Computed values

- Ge$_3$Si$_5$ (Cmm2, #35), uniaxial strain ∥ [010]: +1.6%, transverse dimensions constant: GFN1-xTB (tight binding) (remark: without LO-TO splitting) highest Γ-point phonon frequency 427 cm⁻¹
- LaGe$_3$ (Pm$\bar{3}$m, #221): DFT (r2SCAN) (remark: without LO-TO splitting) highest Γ-point phonon frequency 178 cm⁻¹
- CdZnO$_2$ (P3m1, #156), using the MgZnO$_2$ cell parameters: MACE-MPA-0 (machine-learned potential) (remark: without LO-TO splitting) highest Γ-point phonon frequency 641 cm⁻¹
- Al$_2$PAs (P$\bar{4}$m2, #115), using the Ga$_2$PAs cell parameters: DFT (r2SCAN) (remark: without LO-TO splitting) highest Γ-point phonon frequency 422 cm⁻¹
- Ir6TaGeSi (P-6): MACE-MPA-0 (machine-learned potential) (remark: without LO-TO splitting) highest Γ-point phonon frequency 260 cm⁻¹
- Ga$_2$AlAs$_3$ (P3m1, #156): DFT-PBEsol (remark: without LO-TO splitting) highest Γ-point phonon frequency 363 cm⁻¹
- NbTaC$_2$ (P4/mmm, #123), using the HfTaC$_2$ cell parameters: MACE-MPA-0 (machine-learned potential) (remark: without LO-TO splitting) highest Γ-point phonon frequency 484 cm⁻¹
- SnFCl (P4/nmm), on the lattice of PbFCl: DFT-PBEsol (remark: without LO-TO splitting) highest Γ-point phonon frequency 273 cm⁻¹
- InGa$_3$Se$_4$ (P3m1, #156): PET-OMAD-S+D3(BJ) (machine-learned potential) (remark: without LO-TO splitting) highest Γ-point phonon frequency 300 cm⁻¹
- TiGePTe$_2$, 2D sheet, biaxial in-plane strain ε = +2%: rev-vdW-DF2 (remark: without LO-TO splitting) highest Γ-point phonon frequency 266 cm⁻¹
- In$_2$GaAlP$_4$ (R3m, #160), at 2 gigapascals: DFT-PBEsol (remark: without LO-TO splitting) highest Γ-point phonon frequency 443 cm⁻¹
- zinc-blende SiGe (F-43m), at 4 GPa: PET-OMat-S (machine-learned potential) (remark: without LO-TO splitting) highest Γ-point phonon frequency 418 cm⁻¹ [measured: Si0.5Ge0.5 (diamond-type random alloy, Fd-3m): highest zone-centre phonon = 490 cm⁻¹ (film, 300 K, Raman scattering)]
- YInN2 (P4/mmm): PET-OMAD-S (machine-learned potential) (remark: without LO-TO splitting) highest Γ-point phonon frequency 467 cm⁻¹
- α′-CoFe, at 3 gigapascals: DFT-PBEsol (remark: without LO-TO splitting) highest Γ-point phonon frequency 263 cm⁻¹
- ScIn$_2$GaO$_6$ (R3, #146): DFT-PBEsol (remark: without LO-TO splitting) highest Γ-point phonon frequency 617 cm⁻¹
- SnSi$_5$C$_6$ (P3m1, #156): MACE-MPA-0 (machine-learned potential) (remark: without LO-TO splitting) highest Γ-point phonon frequency 842 cm⁻¹
- BiGe$_2$SbTe$_5$ (P3m1, #156): rVV10 (remark: without LO-TO splitting) highest Γ-point phonon frequency 156 cm⁻¹
- HfMoCP (P3m1, #156): PET-OMAD-S (machine-learned potential) (remark: without LO-TO splitting) highest Γ-point phonon frequency 603 cm⁻¹
- AuCu$_2$ (P$\bar{3}$m1, #164), -3% strain applied along the [0001] axis: DFT (LDA) (remark: without LO-TO splitting) highest Γ-point phonon frequency 266 cm⁻¹
- B3 aluminum monophosphide, uniaxial strain ∥ [110]: +3.6%, transverse dimensions constant: DFT-PBE (remark: without LO-TO splitting) highest Γ-point phonon frequency 418 cm⁻¹ [measured: unstrained AlP (zincblende, F-43m): zone-centre TO phonon = 54.5 meV]
- indium mononitride (F$\bar{4}$3m, #216), biaxial ε$_∥$ = +2%, (111) plane: GFN1-xTB (tight binding) (remark: without LO-TO splitting) highest Γ-point phonon frequency 418 cm⁻¹ [measured: InN (F-43m): highest zone-centre phonon = 457 cm⁻¹ (film, Raman scattering)]
- fluorite-type cobalt disilicide, biaxial ε$_∥$ = +1%, (001) plane: GFN1-xTB (tight binding) (remark: without LO-TO splitting) highest Γ-point phonon frequency 333 cm⁻¹
- TaWMoN$_3$ (R3, #146), biaxial ε$_∥$ = -0.75%, (0001) plane: PET-MAD-S 1.6 (machine-learned potential) (remark: without LO-TO splitting) highest Γ-point phonon frequency 509 cm⁻¹
- LaRuSi (P4/nmm, #129), biaxial ε$_∥$ = -3%, (001) plane: DFT-PBEsol (remark: without LO-TO splitting) highest Γ-point phonon frequency 385 cm⁻¹